Formula	Space group	System	Theory	Remark	Result	experiment
SnSi3C2Ge2	Pmm2	-	PBEsol	-	longest Ge bond length in the first coordination shell 2.437 angstrom	-
alpha-LiFePO4	-	-3% (001) biaxial strain	PBEsol	not the ground state	largest on-site spin moment 3.570 Bohr magnetons; energy relative to the unstrained structure 12.91 meV atom⁻¹; average in-plane stress (tensile positive) -6.553 GPa	unstrained LiFePO4 (Pnma): ordered moment 4.09 μB (for Fe)
SnGeSSe	Pmc2_1	-	rev-vdW-DF2	-	effective mass of electrons 0.30 m0	-
BaCaLuAsO6	P4_2/mmc	-	PBE	-	volume 13 Å^3/atom	-
InB2N3	Cmc2_1	-	PBEsol	-	calculated minimum direct energy gap 0.867 eV	-
Cu	P4_132	-	PBEsol	-	volume 12 Å^3/atom	Cu (Fm-3m): volume 11.58 Å³/atom (diffraction)
PdSi	P2_13	-	MACE-MPA-0 (machine-learned potential)	-	volume 14 Å^3/atom	PdSi (Pnma): volume 14.51 Å³/atom (diffraction)
WTeSe	-	ultrathin sheet, in-plane ε_xx = ε_yy = +0.75%	HSE03	-	calculated E_g 1.7 eV	-
SnC	P6_3mc	-	r2SCAN	-	volume 16 Å^3/atom	-
K2SiO3	C2/c	-	PBE	-	effective mass of electrons 0.54 m0	-
Ge5C3	P-43m	+2% uniaxial strain along [001]	PBE	-	energy relative to the unstrained structure 3.092 meV atom⁻¹; uniaxial stress σ (positive in tension) 3.675 GPa	-
TiSSe	P-6m2	-	PBE+D3(BJ)	-	a-axis lattice constant 3.377 angstrom; cell length c 11.95 angstrom; calculated density 4.472 g/cm³; nearest-neighbor distance averaged over all atoms 2.495 angstrom	-
InNbO4	P2_1/c	-	vdW-DF	doubtful: it includes the strain energy of another functional's geometry	heat of formation -2.3 eV per atom	-
GeSi7C8	R3m	ε_biax = +1.6% in the (0001) plane, all other strains zero	r2SCAN+rVV10	-	hole effective mass m_h* harmonically averaged over directions 0.617 m0; energy relative to the unstrained structure 10.03 meV atom⁻¹; average in-plane stress (tensile positive) 9.236 GPa	-
wurtzite GaAs	-	under an applied pressure of 2 GPa	r2SCAN	-	volume 22 Å^3/atom	GaAs (F-43m) at ambient pressure: volume 22.59 Å³/atom (diffraction)
PbAs2S2Te2	R-3m	-	rVV10	-	calculated E_g 0.4 eV	-
MoTaW2	Cmm2	using the TiTaW2 cell parameters	PBEsol	-	nearest-neighbor distance averaged over all atoms 2.729 angstrom; average distance from the Mo site to its 14 nearest neighbors 2.942 angstrom	-
ScCl3	-	ultrathin sheet	PBEsol	-	mean 2D Young's modulus 18.92 N/m	-
HfSiC2	P6_3mc	under an applied pressure of 6 GPa	PBE	-	a-axis lattice constant 3.266 angstrom; cell length c 11.09 angstrom; calculated density 7.476 g/cm³; nearest-neighbor distance averaged over all atoms 1.956 angstrom; average distance from the Hf site to its 4 nearest neighbors 2.117 angstrom	-
Cs2Ni2Cl3I3	Cm	ferromagnetic	HSE03	-	magnetic moment per atom 0.4 μB/atom	-
EuFe6Sn4Ge2	P6/mmm	-	PBE+U	-	a-axis lattice constant 5.324 angstrom; cell length c 8.820 angstrom	-
Ge2BiSbTe5	R3m	-	r2SCAN+rVV10	doubtful: the gap is so narrow that the bands may be inverted	effective mass of electrons 0.19 m0	-
BaRbFe4As4	Cmmm	spins ferromagnetic	r2SCAN	-	density of states at the Fermi level 0.604 states/eV per atom; spin polarization near the Fermi level 17.41 %; largest on-site spin moment 2.252 Bohr magnetons	-
TiPt6Si6	P6/mmm	at 10 GPa	PBEsol	-	magnetic moment per atom 0.0 μB/atom	-